| Compound | Space group | Case | Method | Remark | Result | experiment |
|---|---|---|---|---|---|---|
| rhombohedral SrCu2Sn | R-3m | - | PET-MAD-S 1.6 (machine-learned potential) | - | average volume per atom 22.9 Å³/atom | - |
| MgSb2F8 | - | neutral F vacancy defect (site 3 of 3) in a sheet, 33-atom cell, chemical potentials of the pure elements | HSE | doubtful: it includes the strain energy of another functional's geometry | energy of formation 4.71 eV | - |
| orthorhombic Ca3SiO | Imma | - | HSEsol | - | calculated largest Eg near the Fermi energy 0.534 eV; calculated energy separation between the highest filled and lowest empty states 0.534 eV | band gap = 0.87 eV (powder, diffuse reflectance) |
| tetragonal ordered Mg0.2Zn0.8Pt | P4/mmm | - | r2SCAN+SOC | doubtful: it includes the strain energy of another functional's geometry | E_form -0.65 eV/atom | - |
| tetragonal ordered Ta2Ge0.5Si0.5 | P4/mcc | (101) surface plane, film thickness 7.9 Å | BEEF-vdW | - | WF 4.28 eV | - |
| tetragonal IrCo2Al3 | P4/mmm | - | PBEsol+DMFT | - | max. long-lived d moment (PM state) 0.201 Bohr magnetons; largest instantaneous d-shell magnetic moment 1.331 Bohr magnetons | - |
| Ti5Ga2Sn | Fmmm | Ge substituting for Sn, 1 in 4 | HSE | - | density of electronic states g(E) within roughly 0.4 eV on either side of the Fermi level 0.694 states/eV per atom | - |
| SrZrCu10 | Pmmm | Ag substituting for Cu (site 2 of 5), 1 in 20 | r²SCAN | - | energy of substitution -0.04 eV | - |
| MgAlGaHfO6 | R3 | - | MACE-MPA-0 (machine-learned potential) | - | average volume per atom 10.4 Å³/atom | - |
| triclinic Cs2RbKCd4Sb2As2 | P1 | - | vdW-DF2 | - | density of electronic states g(E) within roughly 0.4 eV on either side of the Fermi level 0.111 states/eV per atom | - |
| orthorhombic MgSnO2 | Ama2 | (100) surface plane, film thickness 14.5 Å | r2SCAN+rVV10 | - | specific surface energy 0.81 J/m2 | - |
| Y2C3N6 | R-3c | Ti substituting for Y, 1 in 8 | GGA-PBEsol | - | energy of substitution 2.75 eV | - |